With SevenNet-l3i5 (machine-learned potential), we obtain for YGe2NbO8 (I-4, No. 82) (-2% uniaxial strain parallel to [100]) a volume of 10.9 Å³ per atom.

Calculations on Na2SnCl6 (P4/mnc) with DFT-LDA yield a computed band gap of 2.38 eV.

In the lab, unstrained HfO2 (phase not stated) shows a band gap of 5.78 eV. With HSE06@PBE, we obtain for rutile HfO2 (P4_2/mnm, No. 136) (+2% equibiaxial strain in (001)) a computed band gap of 5.61 eV.

With Stillinger-Weber (force field), we obtain for Zn2SSe (P-4m2, No. 115) a volume of 21.5 Å³ per atom.

With HSE06@PBE, we obtain for Cd2ZnSeTe2 (Imm2) (+6.75% shear strain between [010] and [001]) a computed smallest direct gap of 1.438 eV.

With EAM (force field), we obtain for Au5Pd3 (I4/mmm, No. 139) (remark: without LO-TO splitting) a top optical phonon of 165 cm⁻¹.

Calculations on SnPb2O4 (P4_2/mbc, No. 135) (at p = 2 GPa) with HSE06@PBE yield a computed band gap of 3.14 eV.

Measurements on SiC (α, P63mc) find an electron mass of 0.6 m_e (averaged effective mass). With GFN1-xTB (tight binding), we obtain for 21R-SiC a mean electron mass of 0.57 electron masses.

Calculations on MgZnO2 (Pmn21) (+3% uniaxial strain along [010]) with DFT (PBE) yield an energy relative to the unstrained cell of 2.486 meV/atom and a uniaxial stress, positive in tension of 2.260 GPa.

With HSE06@PBE, we obtain for InGaSe2 (R3m) a computed smallest direct gap of 0.988 eV.

With WC, we obtain for Ru2Pd5Ge2Si2 (P3m1) (on the lattice of Ru2Ni5Ge2Si2) a density of states within about 0.4 eV of the Fermi level of 0.381 states/eV per atom.

Calculations on NbPb2ScO6 (Pmm2, No. 25) with r2SCAN meta-GGA (remark: doubtful) yield a hole mass (harmonic mean over directions) of 0.598 m_e.

Calculations on Cd5VTb3 (R-3, No. 148) with DFT (PBE) yield a lattice constant a of 8.844 Å and a lattice constant c of 19.35 Å.

With MEAM (force field), we obtain for Pt2Mo (Immm, No. 71) (+1.2% equibiaxial strain in (001)) an energy relative to the unstrained cell of 5.433 meV/atom and a mean in-plane stress, positive in tension of 4.837 GPa.

Calculations on Fe2LaP2 (I4/mmm, No. 139) with DFT (PBEsol) yield an energy of formation of -1.09 eV per atom.

As measured, Te (P3121) has a highest zone-centre phonon of 142 cm⁻¹ (Raman). Calculations on trigonal Te (P3_121, No. 152) with r2SCAN+D4 (remark: without LO-TO splitting) yield a top optical phonon of 139 cm⁻¹.